Formula	Symmetry	System	Method	Remark	Result	measured
SnPt2S6	P-31m	+1% biaxial strain in the (0001) plane	rev-vdW-DF2	-	computed energy gap 0.8 eV	-
trigonal tungsten molybdenum oxide (W2MoO9)	No. 164	biaxial ε∥ = +1%, (0001) plane	GGA-PBE	-	strain energy Es 2.364 meV per atom; mean in-plane stress (negative in compression) 2.828 GPa	-
Sc2In3AlN6	Cm	-	MACE-MPA-0 (machine-learned potential)	without LO-TO splitting	highest-frequency Γ mode without LO–TO splitting 576 cm^-1	-
orthorhombic strontium lead titanium oxide (SrPbTi2O6)	No. 25	-	GGA-PBEsol	-	low-frequency dielectric constant 167	SrPbTi2O6 (alloy, P4mm): static permittivity 813 (298 K, dielectric measurement at 100 Hz)
tetragonal cadmium tin selenide (Cd6SnSe7)	No. 139	-	PET-OMat-S (machine-learned potential)	-	atomic volume 24 Å3/atom	-
hexagonal BaZnCO3F2	No. 176	biaxial ε∥ = -1.5%, (10-10) plane	GGA-PBEsol	-	computed Eg (direct) 5.082 eV	-
monoclinic hafnium tantalum niobium carbide (Hf2TaNb2C5)	No. 12	-	GGA-PBEsol	-	mean density of states in a window of roughly ±0.2 eV centred on EF 0.310 states/eV per atom	-
tetragonal MgZr2As3Cl	No. 123	-	r²SCAN	-	E_form -1.1 eV atom⁻¹	-
rhombohedral scandium indium aluminum oxide (Sc2InAlO6)	No. 146	-	MACE-MPA-0+D3(BJ) (machine-learned potential)	-	lowest zone-centre optic mode frequency (negative when imaginary) 165.6 cm^-1	-
monoclinic yttrium lutetium tantalum oxide (YLuTa2O8)	No. 3	-	GGA-PBE	-	computed Eg (direct) 4.474 eV	-
monoclinic lead germanide (PbGe5)	No. 12	uniaxial strain ∥ [100]: +1.5%	PET-MAD-S 1.6 (machine-learned potential)	-	atomic volume 26 Å3/atom	-
cubic zinc telluride (ZnTe)	No. 216	biaxial ε∥ = +2.4%, (001) plane	DFT-LDA	without LO-TO splitting	highest-frequency Γ mode without LO–TO splitting 187 cm^-1	unstrained ZnTe (zinc blende, F-43m): highest zone-centre phonon 177 cm⁻¹ (single crystal, 300 K, off-resonance Raman)
tetragonal intermetallic LaMnZn2	No. 123	uniaxial strain ∥ [100]: -1%	CHGNet 0.3.0 (machine-learned potential)	-	strain energy Es 0.178 meV per atom; tension-positive uniaxial stress -0.280 GPa	-
Li4WO4	I4/m	-	GGA-PBE	-	atomic volume 11 Å3/atom	-
monoclinic calcium hafnium nickel silicide (CaHfNi4Si4)	No. 12	uniaxial strain ∥ [100]: +1%	GGA-PBEsol	-	longest Ni–X distance (X = first-shell neighbor) 2.323 angstrom; average strain perpendicular to the loading direction -0.359 %	-
B1 TaC	-	-	GGA-PBE	-	atomic volume 11 Å3/atom	volume 11.04 Å³/atom (diffraction)
orthorhombic Be2SnSiN4	No. 39	-	vdW-DF	-	average electron effective mass 0.41 mₑ	-
monoclinic intermetallic FeCo2Ni	No. 10	-	PET-OMat-S (machine-learned potential)	-	lowest zone-centre optic mode frequency (negative when imaginary) 129.5 cm^-1	-
orthorhombic intermetallic FePt2Mn	No. 47	uniaxial strain ∥ [010]: -3%	GGA-PBEsol	doubtful	strain energy Es 7.626 meV per atom	-
orthorhombic intermetallic RhCu3	No. 67	pressure: 4 GPa	GGA-PBE	-	atomic volume 13 Å3/atom	-
NiCuAl	F-43m	on the lattice of PtCuAl	PW91	-	mean density of states in a window of roughly ±0.2 eV centred on EF 0.535 states/eV per atom; average band velocity magnitude at EF 6.522 10⁵ m/s; maximum site-projected spin moment 0.000 Bohr magnetons	-
trigonal Pb2CGe	No. 156	-	PET-OMAD-S (machine-learned potential)	without LO-TO splitting	highest-frequency Γ mode without LO–TO splitting 431 cm^-1	-
CuPt-ordered In2PAs	-	-	GGA-PBEsol	-	atomic volume 27 Å3/atom	-
monoclinic intermetallic Li2Ba2Cd3Sn3	No. 8	-	GGA-PBEsol	-	E_form -0.4 eV atom⁻¹	-